Calculated properties

CaZnO$_2$ (space group R-3m, #166), R-3m site ordering, fraction of unlike pairs = 38% / SevenNet-0 (machine-learned potential) / energy relative to the R-3m order with 25% unlike pairs: -3.001 meV/atom
Sc2AlN3 (space group Immm), +1% biaxial strain in the (001) plane, other dimensions held / MS2 / calculated smallest direct gap: 2.021 eV
Sr4Cd4Pb3Te3 (space group Cm), -1.5% biaxial strain in the (001) plane / DFT-PBE / volume: 33.6 Å³ per atom
In2AlBi3 (space group P3m1, no. 156) / MACE-MPA-0 (machine-learned potential) / volume: 37.2 Å³ per atom
WMo$_2$Si$_6$ (space group C222, #21), ε_[100] = -1%, uniaxial / hybrid DFT (HSE06) (remark: doubtful: the step to a band edge, which was taken from another method's bands, may not hold here) / calculated band gap: 0.44 eV
TiSSe, free-standing 2D crystal / HSE03 (remark: doubtful: this k-mesh is coarse for a metal) / work function: 5.29 eV
In$_2$GaP$_3$ (space group Cm, #8), -1.5% biaxial strain parallel to (001), zero out-of-plane strain / GLLB-SC / hole mass (harmonic mean over directions): 0.233 m_e
BiS2 (space group C2/m), -1% biaxial strain in the (001) plane / PBE+D3(BJ) / longest distance from S to its first shell of neighbours: 2.812 Å / strain normal to the (001) plane: 0.758 %
Al$_3$B$_5$N$_8$ (space group Pmm2, #25) / DFT (r2SCAN) (remark: doubtful) / hole mass (harmonic mean over directions): 1.098 m_e
CdInTeSe (space group P4/mmm, #123) / DFT-PBEsol / density of states within about 0.2 eV of the Fermi level: 0.219 states/eV per atom / mean Fermi velocity: 11.66 10⁵ m/s
Y2ScAlO6 (space group P-6m2), at 1.5 GPa / hybrid DFT (HSE06) / calculated smallest direct gap: 4.910 eV
Mn$_2$GaAlO$_5$ (space group P6$_3$/mmc, #194) / DFT (r2SCAN) / net magnetic moment: 0.00 μB per atom
MgSc$_2$V$_2$Cd (space group Cmmm, #65) / DFT-PBEsol / density of states within about 0.2 eV of the Fermi level: 0.699 states/eV per atom
HfTa$_3$Si$_4$ (space group Pmmm, #47), at 20 GPa / DFT-PBEsol / density of states within about 0.2 eV of the Fermi level: 0.396 states/eV per atom
Pt$_2$Ni$_3$Cu$_5$ (space group C2/m, #12), ε_[100] = -3%, uniaxial / DFT-PBE / volume: 12.3 Å³ per atom
Sr$_2$CrReO$_6$ (space group Fm-3m, #225), -3.6% biaxial strain parallel to (111), zero out-of-plane strain / DFT-PBEsol (remark: doubtful) / calculated band gap: 0.00 eV [experiment: Sr2CrReO6 (Fm-3m): band gap = 0.21 eV (film, optical absorption and electrical transport)]
Pb$_3$Ge$_7$ (space group R3m, #160) / DFT-PBEsol / formation energy: 0.23 eV per atom
CrTiCN (space group R3m, #160) / DFT-PBE / net magnetic moment: 0.49 μB per atom
KAsO$_2$ (space group Pbcm, #57), ε$_{biax}$ = -2% in the (100) plane / DFT-PBEsol / calculated smallest direct gap: 3.616 eV
SnGe3SSe3 (space group Pm), at 4 GPa / rev-vdW-DF2 / longest distance from Ge to its first shell of neighbours: 2.637 Å / change in volume: -9.338 %
Bi3Sb3SeS2Te6, sheet, +1.6% biaxial strain in its plane / DFT (LDA) / calculated band gap: 0.70 eV
InAlO3 (space group R3c) / DFT (LDA) / shear modulus (Hill average): 108.0 GPa / Young's modulus (Hill average): 271.3 GPa / elastic constant C11: 394.4 GPa / elastic constant C12: 160.0 GPa / elastic constant C13: 91.95 GPa
BiMn$_2$ScO$_6$ (space group R3, #146), -2.4% biaxial strain parallel to (0001), zero out-of-plane strain / DFT-PBE / largest spin moment on one atom: 3.919 μB / mean in-plane stress, positive in tension: -10.52 GPa
CdSnO$_3$ (space group C2/m, #12), ε$_{biax}$ = -1% in the (001) plane / DFT-PBE / energy relative to the unstrained cell: 1.471 meV/atom / mean in-plane stress, positive in tension: -1.443 GPa
TaNbP$_2$O$_{10}$ (space group Pm, #6) / DFT-PBEsol / mean electron effective mass: 2.66 electron masses
WO$_3$ (space group P-42$_1$m, #113) / DFT-PBE / volume: 14.3 Å³ per atom [experiment: WO3 (P21/c): volume = 13.24 Å³/atom (diffraction)]
NiAs-type NiBi (space group P63/mmc), -1% uniaxial strain along [0001] / optB88-vdW / density of states within about 0.2 eV of the Fermi level: 0.670 states/eV per atom / mean Fermi velocity: 6.101 10⁵ m/s / energy relative to the unstrained cell: 0.414 meV/atom / uniaxial stress, positive in tension: -0.718 GPa
SiO2 (space group C2) / PBE+D3 (remark: doubtful) / hole mass (harmonic mean over directions): 3.829 m_e
Ba$_2$ScNbO$_6$ (space group P4/mmm, #123) / hybrid DFT (HSE06) / calculated band gap: 1.76 eV
Ti$_4$CrAlN$_2$ (space group P-6m2, #187), ε_[0001] = -0.5%, uniaxial / DFT-PBEsol / volume: 12.5 Å³ per atom
LiGaTe$_2$, free-standing 2D crystal, keeping the InGaTe$_2$ lattice / DFT (r2SCAN) (remark: doubtful) / work function: 6.35 eV
ordered Sc$_{0.5}$Al$_{0.5}$N (space group C2/m, #12), under uniaxial strain of -3% in the [001] direction, other dimensions fixed / DFT-PBEsol / lowest optical phonon at the zone centre (negative if imaginary): 235.6 cm⁻¹ / mean electronic relative permittivity: 8.094